{"compound": "MnCo3", "space_group": "Pm-3m, No. 221", "method": "r²SCAN", "net moment [μB/atom]": 2.26, "experiment": "Co0.75Mn0.25 (alloy, Fm-3m): saturation moment per atom = 0.5 μB (magnetisation)"}
{"compound": "CrN", "space_group": "I4/mmm", "system": "+2% uniaxial strain along [001], other dimensions held", "method": "r2SCAN+rVV10", "net moment [μB/atom]": 0.00}
{"compound": "SnNiBr4", "system": "sheet", "method": "vdW-DF-cx", "net moment [μB/atom]": 0.33}
{"compound": "Mn2NiO3", "space_group": "P-3m1, No. 164", "system": "-0.8% uniaxial strain along [0001]", "method": "GGA-PBE", "remark": "doubtful: the cells may differ in a second way, such as a distortion that only some of them made, so their differences needn't come from the stated change", "net moment [μB/atom]": 1.76}
{"compound": "Fe2Pt3Ni3", "space_group": "P-4m2, No. 115", "method": "GGA-PBE", "net moment [μB/atom]": 1.19}
{"compound": "MnNiBr4", "space_group": "P4/nbm, No. 125", "method": "vdW-DF2", "net moment [μB/atom]": 0.50}
{"compound": "KLaCrO3", "space_group": "Imm2, No. 44", "method": "r²SCAN", "remark": "not the ground state", "net moment [μB/atom]": 0.66}
{"compound": "LiCoO2 (LCO)", "space_group": "P4/mmm, No. 123", "method": "PBE+U", "net moment [μB/atom]": 0.92}
{"compound": "VW2NbS8", "space_group": "Pmm2", "system": "+0.8% biaxial strain in the (010) plane", "method": "r2SCAN+D3(BJ)-ATM", "net moment [μB/atom]": 0.15}
{"compound": "K3VF8", "space_group": "Cmcm, No. 63", "method": "r²SCAN", "net moment [μB/atom]": 0.00}
{"compound": "CdFe2O4 (cadmium ferrite)", "space_group": "I41/amd, No. 141", "system": "+4.5% shear strain between [110] and [001]", "method": "GGA-PBEsol", "net moment [μB/atom]": 0.00}
{"compound": "NiPd", "space_group": "R-3m", "method": "AM05", "net moment [μB/atom]": 0.52}